Simulation summary

beta-gallium(III) nitride, phosphorus-for-nitrogen substitution, 1-in-16 replacement by GGA-PBE => calculated widest gap near the Fermi level 1.145 eV, calculated gap between filled and empty levels 1.145 eV [experiment: undoped GaN (zinc-blende, F-43m): band gap = 3.27 eV (approximate value)]
HfSiC2 (P63mc), neutral silicon-on-carbon antisite (next to 1 Hf and 3 Si), 32-atom simulation cell by GGA-PBEsol => calculated widest gap near the Fermi level 0.603 eV, calculated gap between filled and empty levels 0.603 eV
Mo2S3Se (P3m1) by HSE => calculated widest gap near the Fermi level 1.240 eV, calculated gap between filled and empty levels 1.240 eV [experiment: Mo2S3Se (alloy, P63/mmc): optical gap = 1.79 eV (1 layer, photoluminescence)]
Si2CO6 (C2) by PBE0@PBE => calculated widest gap near the Fermi level 9.292 eV, calculated gap between filled and empty levels 9.292 eV
FeScO3 (R32), neutral oxygen vacancy (next to 2 Fe), 40-atom simulation cell by r²SCAN => calculated widest gap near the Fermi level 0.754 eV, calculated gap between filled and empty levels 0.364 eV
titania-II, nitrogen-for-oxygen substitution, 1-in-16 replacement by PBE+U (remark: doubtful) => calculated widest gap near the Fermi level 1.577 eV [experiment: TiO2 (Pbcn): optical gap = 3.18 eV (nanostructure, roughly, taken as an indirect gap, at an unstated temperature, by EELS and diffuse reflectance, on a nanocrystalline powder)]
β-magnesium silicide, antimony-for-magnesium substitution, 1-in-32 replacement by r2SCAN+D4 => calculated widest gap near the Fermi level 0.284 eV, calculated gap between filled and empty levels 0.000 eV [experiment: undoped Mg2Si (Fm-3m): band gap = 0.77 eV (extrapolated to 0 K)]
Mg2GeSiN4 (Pc), oxygen-for-nitrogen substitution (site 2 of 4), 1-in-16 replacement by GGA-PBE => calculated widest gap near the Fermi level 2.649 eV, calculated gap between filled and empty levels 0.000 eV
Al4PAs2Sb (P3m1) by DFT-LDA => calculated widest gap near the Fermi level 0.411 eV, calculated gap between filled and empty levels 0.411 eV
rock-salt MgS (Fm-3m), neutral Mg vacancy, 54-atom cell by r²SCAN (remark: doubtful: the moment doesn't fit the electron count, so bands are partly filled on this k-mesh) => calculated widest gap near the Fermi level 3.476 eV, calculated gap between filled and empty levels 0.000 eV
CdHgTe2 (Cm), neutral Cd vacancy (site 1 of 3), 36-atom cell by GGA-PBE => calculated widest gap near the Fermi level 0.306 eV, calculated gap between filled and empty levels 0.000 eV
ScInN2 (R-3m) by SCAN => calculated widest gap near the Fermi level 2.315 eV, calculated gap between filled and empty levels 2.315 eV
ordered Mg0.5Zn0.5O (R3m), neutral interstitial oxygen, 28-atom simulation cell by mBJ => calculated widest gap near the Fermi level 3.570 eV, calculated gap between filled and empty levels 3.570 eV [experiment: Mg0.5Zn0.5O (alloy): band gap = 4.5 eV (film)]
Mg3NiF8 (P2/m), neutral F vacancy (site 1 of 4), 24-atom cell by GGA-PBEsol => calculated widest gap near the Fermi level 0.747 eV, calculated gap between filled and empty levels 0.000 eV